Simulation summary

crystal & space group & case & measured & theory & result \\
\hline
TiCrP & #189 & - & - & DFT-PBEsol & density of states within about 0.2 eV of the Fermi energy 0.516 states/eV per atom \\
PtPdGeSi & #6 & (010) in-plane biaxial strain of +2% & - & DFT-PBEsol & density of states within about 0.2 eV of the Fermi energy 0.265 states/eV per atom; strain energy 5.926 meV/atom; mean in-plane stress σ∥ (positive = tensile) 2.606 GPa \\
MnAu2 & #139 & (001) in-plane biaxial strain of -1.5% & unstrained MnAu2 (I4/mmm): ordered moment 3.6 μB (powder, for Mn, 0 K, neutron diffraction) & DFT-PBEsol & density of states within about 0.2 eV of the Fermi energy 0.303 states/eV per atom; mean Fermi speed 8.344 10⁵ m/s; DOS spin polarization near EF 1.14 %; largest on-site spin moment 3.703 μB; strain energy 3.345 meV/atom; mean in-plane stress σ∥ (positive = tensile) -2.089 GPa \\
double perovskite Ba2FeMoO6 & - & - & ordered moment 4.1 μB (for Fe, give or take 0.1, at 10 K, by neutron diffraction, on a powder) & DFT-PBEsol & density of states within about 0.2 eV of the Fermi energy 0.187 states/eV per atom; DOS spin polarization near EF -100 %; largest on-site spin moment 3.658 μB \\